First-principles data

- Ga3CuEu (space group I4mm): PBEsol (remark: not the ground state) average volume per atom 18.2 A^3/atom [observed: volume 19.39 Å³/atom (293 K, diffraction)]
- Cs3TeO4F (space group P-43m): r2SCAN average volume per atom 26.2 A^3/atom
- HgAg2Pd4 (space group Immm): SevenNet-l3i5 (machine-learned potential) average volume per atom 16.9 A^3/atom
- SnHgPb2Te2Se2 (space group P2/m): PET-MAD-S 1.6 (machine-learned potential) average volume per atom 30.4 A^3/atom
- GaAlLu2Zn2Se2Te6 (space group P1): HSE06 average volume per atom 32.8 A^3/atom
- BiSc2SbO8 (space group Cmmm): SevenNet-0 (machine-learned potential) average volume per atom 12.8 A^3/atom
- Ga2ZnCu2Se5 (space group Cm): MACE-MPA-0 (machine-learned potential) average volume per atom 22.9 A^3/atom
- Co3Rh (space group P4/mmm): N12 average volume per atom 11.4 A^3/atom
- wurtzite CdTe (space group P63mc): HSEsol average volume per atom 34.0 A^3/atom [observed: CdTe (F-43m): volume 34.01 Å³/atom (diffraction)]
- MoHf3S4Te2Se2 (space group Cm): PET-MAD-S 1.6 (machine-learned potential) average volume per atom 24.5 A^3/atom
- VGe2 (space group Fmmm): r2SCAN average volume per atom 14.5 A^3/atom
- Al2Ti6C (space group Fm-3m): mBEEF average volume per atom 15.3 A^3/atom
- Ga4Ru3FeIn4 (space group Imm2): PBEsol average volume per atom 16.3 A^3/atom
- Ga3Pt5 (space group Pbam): r2SCAN average volume per atom 14.9 A^3/atom [observed: Ga3Pt5 (Cmmm): volume 14.74 Å³/atom (diffraction)]
- HfZrV2S8 (space group C2/m): rVV10 average volume per atom 20.3 A^3/atom
- Ag5In3 (space group Amm2): PET-OMat-S (machine-learned potential) average volume per atom 19.9 A^3/atom
- LiNbO3-type ZnGeO3 (space group R3c): rigid-ion Morse (force field) average volume per atom 9.4 A^3/atom
- LuHf2In5 (space group Cmmm): r2SCAN average volume per atom 22.5 A^3/atom
- Sr2Cu2Zn (space group C2/m): LDA average volume per atom 21.7 A^3/atom
- Fe2PdMn6 (space group C2/m): PBEsol (remark: not the ground state; doubtful) average volume per atom 11.0 A^3/atom
- SnAg5 (space group Cmmm): vdW-DF2 (remark: doubtful: it relaxed to a cell whose proportions differ from the given one's by over 8%) average volume per atom 21.5 A^3/atom
- Sc6AsS5 (space group C2/m): r2SCAN+SOC average volume per atom 18.2 A^3/atom
- FeTaNbS6 (space group P1): BEEF-vdW average volume per atom 19.8 A^3/atom
- KScSe2 (space group P-3m1): HSE06 average volume per atom 26.4 A^3/atom
- Na3SeH (space group Pm-3m): OFR2 average volume per atom 17.7 A^3/atom
- PtPd3Co4 (space group Cm): PET-OMat-S (machine-learned potential) average volume per atom 13.4 A^3/atom
- PbCd3S4 (space group Cm): HSE06 average volume per atom 26.5 A^3/atom
- Ga2Au5Ge2 (space group C2/m): PBEsol average volume per atom 19.2 A^3/atom
- Al8Cu2Co3 (space group Cmmm): PET-OMat-S (machine-learned potential) average volume per atom 14.4 A^3/atom
- Rb2K2Ag2AsP (space group Pm): PET-OMAD-S+D3(BJ) (machine-learned potential) average volume per atom 27.3 A^3/atom
- LuB2C2 (space group P4/mbm): r2SCAN average volume per atom 9.7 A^3/atom [observed: volume 9.76 Å³/atom (diffraction)]
- Ga2CuEu (space group Cmcm): r2SCAN average volume per atom 19.6 A^3/atom